HfZrIr6B (F-43m), -1.5% biaxial strain in the (001) plane; r2SCAN meta-GGA; cell volume per atom 14.3 Å³/atom
FeCuBi₂O₆ (#146); DFT (PBEsol) (remark: not the ground state); cell volume per atom 11.6 Å³/atom
Fe₃Zn (#71); vdW-DF-cx; cell volume per atom 11.5 Å³/atom
tetragonal magnesium difluoride, -3% biaxial strain in the (001) plane; optB88-vdW; cell volume per atom 10.8 Å³/atom [measured: unstrained MgF2 (P42/mnm): volume 10.87 Å³/atom (diffraction)]
Sb₄O₃ (#166); r2SCAN+rVV10; cell volume per atom 19.8 Å³/atom
AgAuS₂ (#12), +1.5% biaxial strain in the (010) plane; rev-vdW-DF2; cell volume per atom 20.8 Å³/atom
TaWMo₂C₄ (#156), +2% biaxial strain in the (0001) plane; MACE-MPA-0 (machine-learned potential); cell volume per atom 10.9 Å³/atom
MgGeAl₂In₂O₈ (#8); MACE-MPA-0 (machine-learned potential); cell volume per atom 11.8 Å³/atom
PdPtSi2 (P4mm), +1% uniaxial strain along [100]; r2SCAN meta-GGA; cell volume per atom 14.4 Å³/atom
CrCoPt₆ (#99), +2% biaxial strain in the (001) plane; PET-OMat-S (machine-learned potential); cell volume per atom 15.0 Å³/atom
FeRhO₄ (#44); DFT (PBEsol); cell volume per atom 9.4 Å³/atom
SiSe₂ (silicon(IV) selenide) (#164), +0.75% biaxial strain in the (0001) plane; MACE-MPA-0+D3(BJ) (machine-learned potential); cell volume per atom 20.9 Å³/atom [measured: unstrained SiSe2 (Ibam): volume 28.28 Å³/atom (diffraction)]
Ag₂CuF₄ (#64), +1% biaxial strain in the (001) plane; DFT (PBEsol); cell volume per atom 15.2 Å³/atom
TiFe₂Al (#123), -0.75% biaxial strain in the (100) plane; vdW-DF2; cell volume per atom 12.8 Å³/atom
Hf₂TiSe₆ (#12); r2SCAN+D3(BJ); cell volume per atom 24.1 Å³/atom
TiNiAl₆ (#5), -1.6% uniaxial strain along [100]; r2SCAN+rVV10; cell volume per atom 14.6 Å³/atom
Zr₄TiTaN₆ (#38); DFT (PBEsol); cell volume per atom 11.2 Å³/atom
Pb₂CdSnTe₄ (#160); PET-MAD-S 1.6 (machine-learned potential); cell volume per atom 32.7 Å³/atom
RuO₄ (ruthenium tetraoxide) (#15); PET-OMat-S+D3(BJ) (machine-learned potential); cell volume per atom 15.7 Å³/atom
TiRu₇ (#225); r2SCAN meta-GGA; cell volume per atom 13.8 Å³/atom
Li₂SnF₆ (lithium hexafluorostannate) (#146); DFT (PBEsol); cell volume per atom 12.0 Å³/atom
ZrO2 (Pbca); DFT (PBEsol); cell volume per atom 13.2 Å³/atom [measured: ZrO2 (P21/c): volume 11.72 Å³/atom (diffraction)]
V₄W (#87); WC; cell volume per atom 13.6 Å³/atom
ZrNbGaC (#187), P-6m2 order with 0% unlike pairs; DFT (PBEsol); cell volume per atom 15.3 Å³/atom
rhombohedral LaAlO3 (R-3c); r2SCAN meta-GGA; cell volume per atom 10.9 Å³/atom [measured: volume 10.85 Å³/atom (diffraction)]
Pt3AgCu4In4 (P3m1); PET-OMat-S (machine-learned potential); cell volume per atom 16.5 Å³/atom
MnFe₃PdCo₅ (#25); DFT (PBEsol) (remark: doubtful); cell volume per atom 11.0 Å³/atom
Os₂Fe₄GaSn (#38), +2.4% biaxial strain in the (010) plane; DFT (PBEsol); cell volume per atom 13.7 Å³/atom
ZrNb₅C₄ (#156); HSE06 hybrid DFT; cell volume per atom 13.6 Å³/atom
CrAu₃ (#139); DFT (PBEsol); cell volume per atom 16.3 Å³/atom
Ga₄AlAsP₄ (#44); r2SCAN meta-GGA; cell volume per atom 20.8 Å³/atom
MgZr₄N₅ (#71); PET-MAD-S 1.6 (machine-learned potential); cell volume per atom 11.8 Å³/atom